We ran r2SCAN+rVV10 on InSCl (F$\bar{4}$3m, No. 216) and found that its density is 4.05 g/cm³, its signed distance to the hull of all other phases (positive above) is 49 meV/atom and its energy of cohesion is 3.36 eV/atom.
We ran DFT (r2SCAN) on VP$_2$O$_6$ (C2/c, No. 15) and found that its net magnetization is 0.00 μ_B/atom.
We ran DFT (r2SCAN) on Ta$_2$MgN$_3$ (P6$_3$/mcm, No. 193) and found that its density is 11.60 g/cm³, its energy of cohesion is 6.74 eV/atom and its electronic density of states at the Fermi level N(E$_F$) is 0.004 per eV per atom.
When MnCuSe$_2$ (R3m, No. 160) is calculated with DFT (r2SCAN), the largest atom-resolved magnetic moment is 4.08 μ_B, the net magnetization is 0.59 T, the magnitude of the spin polarization at the Fermi level is 83 % and the FM stabilisation energy against the most favourable competing order is 33.4 meV per magnetic atom.
We ran DFT (r2SCAN) on Co$_3$Mn$_2$Si$_8$ (P4/mmm, No. 123) and found that its G is 136 GPa and its E is 338 GPa.
We ran r2SCAN+D4 on V$_2$O$_5$ (vanadium(V) oxide) (P4/n, No. 85) and found that its signed distance to the hull of all other phases (positive above) is -67 meV/atom.
When VLu$_2$N$_2$S$_2$ (I4$_1$/acd, No. 142) (double counting: fixed, kelvin: 600) is calculated with r2SCAN+DMFT at 600 K with a fixed double counting, paramagnetic, the DMFT gap in the paramagnetic phase is 0.0 eV.
We ran hybrid DFT (HSE06) on GaAs$_3$O$_6$ (P$\bar{6}$2c, No. 190) and found that its net magnetization is 0.00 μ_B/atom.
We ran DFT (r2SCAN) on BaCu$_2$SnS$_4$ (copper barium tin sulfide) (P3$_1$21, No. 152) and found that its electronic contribution to the dielectric constant from r2SCAN is 7.85. As measured, BaCu2SnS4 (trigonal P31) has an electronic permittivity of 4.8 (film, spectroscopic ellipsometry).
We ran evGW0 from r2SCAN on zircon-type hafnium orthosilicate and found that its lowest direct quasiparticle bandgap at the evGW₀ level is 8.96 eV.
When W$_{12}$Y$_5$NaO$_{32}$ (Pm, No. 6) is calculated with DFT (r2SCAN), the atomic volume is 12.5 Å³ per atom.
When α-quartz-type GaAsO4 (P3121) is calculated with DFT (r2SCAN), the density is 4.20 g/cm³, the signed distance to the hull of all other phases (positive above) is -60 meV/atom and the energy of cohesion is 4.50 eV/atom. Experiment gives GaAsO4 (P3121) a density of 4.2 g/cm³ (hexagonal).